Computed values

At the SevenNet-0 (machine-learned potential) level, MoSb₂ (space group Pnnm) shows an atomic volume of 23.2 Å^3/atom. According to PBEsol, Si₂GeC (space group P1) has an atomic volume of 15.0 Å^3/atom. According to EAM (force field), Ti3CuAl2 (space group P2/m) (+1% biaxial strain in the (001) plane) has an atomic volume of 16.6 Å^3/atom. At the PBE level, ordered MgZr₀.₅Ti₀.₅O₃ (space group P4/mmm) (optimized at 5 GPa from an initial P4/mmm cell) shows an atomic volume of 12.2 Å^3/atom. At the PET-OMAD-S (machine-learned potential) level, Ge2Si (space group C2/m) shows an atomic volume of 21.7 Å^3/atom. According to SevenNet-0 (machine-learned potential), zinc telluride (ZnTe) (space group P6₃/mmc) has an atomic volume of 24.5 Å^3/atom. Measurements on ZnTe (F-43m) find a volume of 28.08 Å³/atom (diffraction). At the PBE level, TlInClBr (space group P4mm) (+1% uniaxial strain along [001]) shows an atomic volume of 31.9 Å^3/atom. According to PBE, Sr₃CrN₃ (space group P6₃/m) (+2% axial strain in the [0001] direction) has an atomic volume of 20.0 Å^3/atom. At the PET-OMat-S (machine-learned potential) level, HfW₂VN₂ (space group P4mm) (at p = 4 GPa) shows an atomic volume of 12.1 Å^3/atom. At the PET-MAD-S 1.6 (machine-learned potential) level, Ta₂Al₃C₄ (space group P6₃/mmc) (-1% axial strain in the [11̄00] direction) shows an atomic volume of 11.1 Å^3/atom. At the rev-vdW-DF2 level, 3R-WS2 (space group R3m) (-2% biaxial strain in the (10-10) plane) shows an atomic volume of 17.3 Å^3/atom. In experiments on unstrained WS2 (R3m), the volume is 17.74 Å³/atom (diffraction). At the PBEsol level, Cs₃ScCl₆ (space group Fm3̄m) shows an atomic volume of 36.0 Å^3/atom. Experiment gives it a volume of 34.44 Å³/atom (293 K, diffraction). According to EAM (force field), iron palladium (FePd) (space group Pm3̄m) (remark: not the ground state) has an atomic volume of 13.1 Å^3/atom. At the LDA level, ZnCd2F2Br4 (space group I4/mmm) shows an atomic volume of 28.6 Å^3/atom. At the LDA level, ordered Si₀.₅Ge₀.₂₅Sn₀.₂₅ (space group P6̄m2) shows an atomic volume of 23.4 Å^3/atom. According to PBEsol, B₂NP (space group R3m) (+0.8% axial strain in the [0001] direction) has an atomic volume of 8.8 Å^3/atom. At the PBEsol level, CdZnS2 (space group R3m) shows an atomic volume of 21.9 Å^3/atom. At the SevenNet-0 (machine-learned potential) level, hexagonal dicobalt germanide (at p = 4.5 GPa) shows an atomic volume of 11.3 Å^3/atom. At the PBEsol level, TiTaRuPt (space group Pmmm) shows an atomic volume of 15.2 Å^3/atom. According to PET-OMat-S (machine-learned potential), ordered NaBiS₁.₅Te₀.₅ (space group Cm) (-0.8% axial strain in the [100] direction) has an atomic volume of 26.6 Å^3/atom. At the PET-OMAD-S (machine-learned potential) level, RbAuO₂ (space group Cmcm) (+0.8% equibiaxial strain in (001)) shows an atomic volume of 22.0 Å^3/atom. Experiment gives unstrained RbAuO2 (Cmcm) a volume of 20.89 Å³/atom (diffraction). At the rev-vdW-DF2 level, V₂OTeI₂ (space group Pmm2) shows an atomic volume of 22.5 Å^3/atom. At the r²SCAN level, Hf2Si2PI (space group P4mm) shows an atomic volume of 20.1 Å^3/atom. At the PBE+U level, Gd₂RuGa₃ (space group P6₃/mmc) shows an atomic volume of 19.4 Å^3/atom.